We ran PBE+D3 on monoclinic gallium sesquisulfide (remark: without LO-TO splitting) and found that its top zone-centre optical mode is 391 cm⁻¹. When Ga2S3 (Cc) is measured, the highest zone-centre phonon is 411 cm⁻¹ (powder, infrared spectroscopy). We ran PBE+D3 on antifluorite potassium sulphide and found that its formation energy per atom is -1.15 eV per atom. In the lab, it shows a formation enthalpy of -376.56 kJ/mol (single crystal, 298 K). We ran r2SCANh on cristobalite-type boron phosphate (r2SCAN-optimized structure) and found that its calculated electronic band gap is 9.23 eV. We ran PBE0 on Cs2HgCl4 (cesium tetrachloromercurate) (Pnma, no. 62) and found that its calculated lowest direct bandgap is 5.17 eV.